First-principles data

Zn2As2O7 (C2/m, monoclinic) (-1.2% biaxial strain in the (010) plane) was studied in DFT-PBE, where its harmonic mean of the directional hole effective masses equals 1.711 mₑ, its strain energy per atom equals 1.726 meV atom⁻¹ and its average in-plane normal stress (+ tensile, − compressive) equals -1.675 GPa.
HfZr3Si8 (Amm2, orthorhombic) was studied in DFT-PBEsol, where its electronic density of states near the Fermi level (within about 0.4 eV) equals 0.251 states/eV per atom.
Ga3PAs2 (Imm2, orthorhombic) (-1.5% uniaxial strain along [001]) was studied in DFT-PBE, where its atomic volume equals 22.6 Å3/atom.
Within WC, MnPtPdNi (Pmmm, orthorhombic) is found to have a total magnetic moment per atom of 1.18 μ_B/atom.
Within DFT-PBE, CrMn3O6 (R3, rhombohedral) is found to have an electronic density of states near the Fermi level (within about 0.2 eV) of 0.472 states/eV per atom, a spin polarisation near the Fermi level of 99.56 % and a largest local spin magnetic moment μ_spin of 3.860 μB.
Within rev-vdW-DF2, SnC (P63/mmc, hexagonal) is found to have a ρ_calc of 5.233 g/cc, a mean nearest-neighbour distance of 2.074 Å, a lattice parameter a of 3.593 Å, a lattice parameter c of 7.421 Å and an avg. NN distance at the Sn site (3 neighbors) of 2.074 Å.
Experimentally, NaI (Fm-3m) has a band gap of 5.8 eV. NaI (Fm-3m) was studied in DFT (LDA), where its calculated direct band gap equals 3.612 eV.
CdGe2CuO4 (P4mm, tetragonal) (at 1 GPa) was studied in LAK, where its calculated bandgap equals 0.00 eV.
Within DFT (LDA), ReMoO6 (Amm2) (remark: doubtful: it includes the strain energy of another functional's geometry) is found to have a ΔE_f of -2.01 eV per atom.
Experimentally, ScAlO3 (Pnma) has a volume of 9.30 Å³/atom (293 K, diffraction). ScAlO3 (R3, rhombohedral) (R3 order with 50% unlike pairs) was studied in rigid-ion Morse (force field), where its atomic volume equals 10.1 Å3/atom.
CoZnAl (F-43m) was studied in DFT-PBE, where its ΔE_f equals -0.02 eV per atom.
Hf3NbO8 (P-4m2) (+1.6% biaxial strain in the (110) plane) was studied in DFT-PBE, where its atomic volume equals 11.4 Å3/atom.
Within DFT-r2SCAN, Ga2S2Se (P-3m1, trigonal) is found to have an electronic density of states near the Fermi level (within about 0.2 eV) of 0.326 states/eV per atom.
Within GFN1-xTB (tight binding), W3MoTeSe7 (Pm, monoclinic) (+1.5% biaxial strain in the (001) plane) (remark: doubtful: it relaxed to a cell whose proportions differ from the given one's by over 8%) is found to have an atomic volume of 19.6 Å3/atom.
Within r2SCAN+rVV10, Ti2SSe3 (P3m1, trigonal) (remark: doubtful: so small a gap may close between the k-points) is found to have a calculated bandgap of 0.03 eV.
SiGe (P21) was studied in DFT-PBEsol, where its atomic volume equals 18.9 Å3/atom.
Within SevenNet-0 (machine-learned potential), a two-dimensional (2D) nanosheet of NbReS4 (+1.2% biaxial strain in its plane) is found to have a lowest optical-branch frequency at the BZ center (negative for an imaginary mode) of 72.60 cm⁻¹.
Within optB86b-vdW, NaGaSeTe (P4mm, tetragonal) (remark: doubtful: it includes the strain energy of another functional's geometry) is found to have a ΔE_f of -0.37 eV per atom.
LiLaO2 (P4/mmm, tetragonal) was studied in PBE+D3(BJ), where its ρ_calc equals 5.811 g/cc, its mean nearest-neighbour distance equals 2.127 Å, its lattice parameter a equals 3.968 Å, its lattice parameter c equals 3.227 Å and its avg. NN distance at the La site (4 neighbors) equals 2.557 Å.
Within PBE+D3, In4P3As (Cm, monoclinic) is found to have a harmonic mean of the directional hole effective masses of 0.082 mₑ.
Within DFT-PBE, Pd2InAl3 (Fmm2, orthorhombic) (+1% biaxial strain in the (100) plane) is found to have an electronic density of states near the Fermi level (within about 0.2 eV) of 0.402 states/eV per atom.
Within DFT-PBE, PbRu3O8 (Cmmm, orthorhombic) (-1.5% biaxial strain in the (001) plane) is found to have a first-shell Ru bond distance (max.) of 2.026 Å and a relative change in the (001) interplanar spacing of 1.279 %.
Cd2Zn3O5 (R3m, rhombohedral) was studied in SevenNet-l3i5 (machine-learned potential), where its ΔE_f equals -1.22 eV per atom.
Within PBE+D3(BJ), MoSSe (P-6m2) is found to have a lattice parameter a of 3.209 Å, a lattice parameter c of 12.39 Å, a ρ_calc of 6.223 g/cc, a mean nearest-neighbour distance of 2.463 Å, a shortest S–neighbor distance in the first coordination shell of 2.414 Å and a first-shell S bond distance (max.) of 2.414 Å.
In the lab, unstrained SiC (β (cubic, 3C), F-43m) shows a band gap of 2.3 eV. Within DFT (LDA), 3C-SiC (F-43m) (-1.5% uniaxial strain along [001]) is found to have a calculated bandgap of 1.13 eV.
Ce2NAs (P3m1, trigonal) (on the lattice of Y2NAs) was studied in DFT-r2SCAN, where its total magnetic moment per atom equals 0.50 μ_B/atom.
HfSSe (C2/m, monoclinic) was studied in DFT-r2SCAN (remark: doubtful: it includes the strain energy of another functional's geometry), where its ΔE_f equals -1.67 eV per atom.
Y3MnRh5 (R-3, rhombohedral) was studied in DFT-PBE, where its total magnetic moment per atom equals 0.00 μ_B/atom.
GdInO3 (P63cm) was studied in PBE+U, where its total magnetic moment per atom equals 0.00 μ_B/atom.
WMoS6 (P4/mmm) was studied in PET-OMAD-S (machine-learned potential), where its lowest optical-branch frequency at the BZ center (negative for an imaginary mode) equals -96.94 cm⁻¹.
Within DFT-PBEsol, Sc3YAl2N6 (C2/m, monoclinic) is found to have a ρ_calc of 4.590 g/cc, a mean nearest-neighbour distance of 2.102 Å, a lattice parameter a of 9.859 Å, a length of lattice vector b of 4.488 Å, a lattice parameter c of 6.242 Å and an interaxial angle β in the conventional cell of 108.6 °.
Within PBE+D3(BJ), orthorhombic SiS2 (at 8 GPa) is found to have a lowest optical-branch frequency at the BZ center (negative for an imaginary mode) of 154.3 cm⁻¹, an orientationally averaged electronic relative permittivity ε_r,∞ of 6.104 and a static refractive index n(0) averaged over directions of 2.470.